Computed values

PET-MAD-S 1.6 (machine-learned potential) run on HfSi5N8 (Pm) finished: formation energy from the elements = -1.3 eV/atom
optB88-vdW run on TiSi2-type titanium digermanide finished: near-Fermi-level density of states (DOS, window half-width ≈ 0.2 eV) = 0.384 states/eV per atom
PBE+SOC run on VZn3 (Pm-3m) finished: near-Fermi-level density of states (DOS, window half-width ≈ 0.2 eV) = 0.500 states/eV per atom, mean Fermi speed = 3.595 10⁵ m/s
DFT-LDA run on InAuSb2 (R3m) finished: V/N = 31 Å³/atom
GW (G0W0@PBE) run on RbAsF6 (rubidium hexafluoroarsenate(V)) (R-3), at 6 GPa finished: calculated minimum direct band gap = 9.941 eV
DFT (PBE) run on MgPbPt6O8 (Pm-3) finished: formation energy from the elements = -0.7 eV/atom
r2SCAN meta-GGA run on ZrTiMo2Si4 (Pmm2) finished: formation energy from the elements = -0.3 eV/atom
DFT (PBEsol) run on tetrataenite (FeNi), +1% biaxial strain parallel to (001) finished: V/N = 11 Å³/atom [experiment: unstrained FeNi (P4/mmm): volume 11.49 Å³/atom (diffraction)]
DFT (PBE) run on Ta2TiCN2 (Pm) finished: mass density = 10.88 g/cc, mean nearest-neighbor separation = 2.095 Å, a-axis length = 5.101 Å, lattice parameter b = 2.915 Å, cell parameter along the c axis = 5.270 Å, β angle of the conventional unit cell = 118.9 deg
PBE+D3 run on zinc-blende GaAs (F-43m), +1% biaxial strain in the (110) plane (remark: without LO-TO splitting) finished: ω_max(Γ) = 258 cm^-1 [experiment: unstrained GaAs (F-43m): highest zone-centre phonon 269 cm⁻¹ (far-infrared ellipsometry)]
rev-vdW-DF2 run on W3MoTe8 (Pmm2) finished: V/N = 25 Å³/atom
HSEsol run on SiGe (Pmma), +3% biaxial strain in the (010) plane, other dimensions held finished: calculated minimum direct band gap = 0.948 eV
r2SCAN+D3(BJ) run on B2NP (P3m1) finished: formation energy from the elements = 0.0 eV/atom
PBE0@PBE run on Na2MoO4 (disodium molybdate) (Fd-3m), (111)-plane biaxial strain: +1.5%, cell clamped out of plane finished: calculated energy gap = 6.9 eV [experiment: unstrained Na2MoO4 (Fd-3m): optical gap 4.57 eV (absorption edge from [F(R)hv]^2 plot, UV-Vis diffuse reflectance)]
HSE06 hybrid DFT run on InGe2BiSe5 (P3m1) finished: calculated energy gap = 0.0 eV
AM05 run on α-elemental tantalum finished: near-Fermi-level density of states (DOS, window half-width ≈ 0.2 eV) = 1.294 states/eV per atom, mean Fermi speed = 6.153 10⁵ m/s
GFN1-xTB (tight binding) run on hexagonal-diamond germanium, -1.5% [11-20] uniaxial strain finished: lowest q = 0 optical phonon frequency ν_opt (minus sign if imaginary) = 48.22 cm^-1
PBE+D3(BJ) run on BiSb5Te6 (P3m1), +1% [11-20] uniaxial strain finished: mean lateral strain ε_lat = -0.339 %
PET-MAD-S 1.6 (machine-learned potential) run on Cd2HgZn2S5 (Cm), +0.5% [010] uniaxial strain finished: V/N = 23 Å³/atom
PET-OMAD-S (machine-learned potential) run on Ga2AlAs3 (I-4m2) finished: G_VRH = 36.73 GPa, Hill-averaged Young's modulus = 92.65 GPa, Voigt-Reuss-Hill Poisson ratio ν_VRH = 0.261, empirical-model Hv = 5.546 GPa, longitudinal sound velocity v_l (polycrystalline) = 4.892 km/s, speed of sound (shear waves, polycrystal) = 2.781 km/s
r2SCAN meta-GGA run on YbSi (Cmcm), +0.8% [100] uniaxial strain finished: a-axis length = 4.529 Å, lattice parameter b = 10.51 Å, cell parameter along the c axis = 3.863 Å, mass density = 7.266 g/cc, mean nearest-neighbor separation = 2.742 Å, smallest first-neighbour distance of silicon = 2.423 Å [experiment: YbSi (Cmcm): a = 4.19, c = 3.77 Å (on the paper's own axes); unstrained YbSi (Cmcm): density 8.169 g/cm³ (X-ray)]
DFT-LDA run on KScTi2O6 (P4/mmm) finished: calculated minimum direct band gap = 1.763 eV
HSE06@PBE run on Na2WSe4 (Fd-3m) finished: calculated minimum direct band gap = 2.113 eV
PET-OMat-S (machine-learned potential) run on Ag5AuSn2 (Pm) finished: bulk modulus K = 73 GPa